Computed values

| crystal | space group | system | functional | remark | result | lab value |
|---|---|---|---|---|---|---|
| monoclinic Bi2GeO5 | Cm | N-for-O substitution (site 3 of 4), 1/20 substitution | DFT-HSE06 | - | calculated max. energy gap near E_F 1.756 eV; calculated energy gap between occupied and unoccupied states 0.494 eV; net spin magnetic moment per cell 1 μ_B; maximum atom-resolved spin moment 0.482 μ_B | Bi2GeO5 (orthorhombic, Cmc21): optical gap = 3.35 eV (powder, nanostructure, from absorption edge near 370 nm, nanosheet microflowers, UV-vis diffuse reflectance) |
| hexagonal ScAuSi (11-20) | P-6m2 | 4.2 Å thick layer | v2-sregTM | - | work function Φ 4.44 eV | - |
| Ba3Ga2 | C2/c | - | rev-vdW-DF2 | - | density of states within about 0.2 eV of the Fermi energy 0.642 states/eV per atom | - |
| rhombohedral Ti8C5 | R-3m | Zn-for-Ti substitution (3-fold site), 1/16 substitution | DFT-HSE06 | - | density of states within about 0.4 eV of the Fermi energy 0.343 states/eV per atom | - |
| monoclinic Sc4CuTe | P21/m | - | DFT-HSE06 | - | density of states within about 0.4 eV of the Fermi energy 0.674 states/eV per atom | - |
| monoclinic V2CuNi | C2/m | - | DFT-PBEsol | - | E_form -0.03 eV per atom | - |
| PdTe | R3m | (11-20) surface, 22.1 Å film | DFT-r2SCAN | - | average nearest-neighbor distance ⟨d_NN⟩ 2.677 Å; film thickness t from the outermost nuclear positions 20.73 Å; minimum distance between any two atoms 2.636 Å | - |
| LaPbSbO6 | P312 | (11-20) surface, 5.5 Å film | SevenNet-l3i5 (machine-learned potential) | - | surface energy 0.90 J m-2 | - |
| rhombohedral Au3Cu | R-3m | - | PET-MAD-S 1.6 (machine-learned potential) | - | volume 16.4 Å^3/atom | Au3Cu (Pm-3m): volume = 17.07 Å³/atom (diffraction) |
| rhombohedral NiMoF6 | R-3 | neutral H interstitial, 32-atom supercell | r²SCAN+rVV10 | doubtful: the result may have an error that comes from the set-up or the analysis | maximum atom-resolved spin moment 1.725 μ_B | - |
| HMnOCl | Cmc21 | neutral Mn vacancy, 32-atom cell | DFT-r2SCAN | - | average outward displacement of the defect's nearest neighbors 0.342 Å; max. displacement of host atoms 0.637 Å | - |
| tetragonal Sc5Al3N8 | P-4 | neutral vacancy on the Sc sublattice (site 2 of 4), 32-atom supercell | B3PW91 | - | net spin magnetic moment per cell 1 μ_B; maximum atom-resolved spin moment 0.151 μ_B | - |